Calculated properties

PBE run on FeMgCaH₆ (F4̄3m) (remark: without LO-TO splitting) finished: highest Γ-point phonon frequency = 1796 cm⁻¹
RPBE run on Tl2CS (R-3m) (remark: doubtful: it includes the strain energy of another functional's geometry) finished: formation energy per atom = 1.04 eV/atom
PET-OMAD-S+D3(BJ) (machine-learned potential) run on WMoS4 (C2/m), at 3 GPa finished: average volume per atom = 15.8 Å^3/atom
PBE run on NiCoAl₂ (P4/mmm) finished: electronic density of states near the Fermi level (within about 0.2 eV) = 0.456 states/eV per atom, spin polarization around the Fermi energy = 18.79 %, highest spin magnetic moment among all atomic sites = 0.530 μB
PBEsol run on AlBN₂ (P4̄m2) finished: conduction-band effective mass = 0.42 m0
HSE06@PBE run on Bi₅SbS₉, freestanding sheet finished: calculated band gap = 1.47 eV
PET-MAD-S 1.6 (machine-learned potential) run on PdSe (palladium(II) selenide) (P6₃/mmc) finished: average volume per atom = 18.5 Å^3/atom; vs experimental value: PdSe (P42/mbc): volume = 19.50 Å³/atom (153 K, diffraction)
PBE run on Al2PAs (P-4m2) finished: calculated Eg (direct) = 1.581 eV
PBE run on BiScN2 (C2/m) finished: average volume per atom = 14.4 Å^3/atom
PBEsol run on Ru2Ag2AlAs (P4mm) finished: average volume per atom = 16.2 Å^3/atom
r2SCAN run on ordered In₀.₇₅Ga₀.₂₅S, freestanding sheet (remark: doubtful) finished: electron affinity χ = 4.29 eV
GFN1-xTB (tight binding) run on WSSe, freestanding sheet, isotropic in-plane strain of -2% finished: lowest zone-centre optic mode frequency (negative when imaginary) = 216.1 cm⁻¹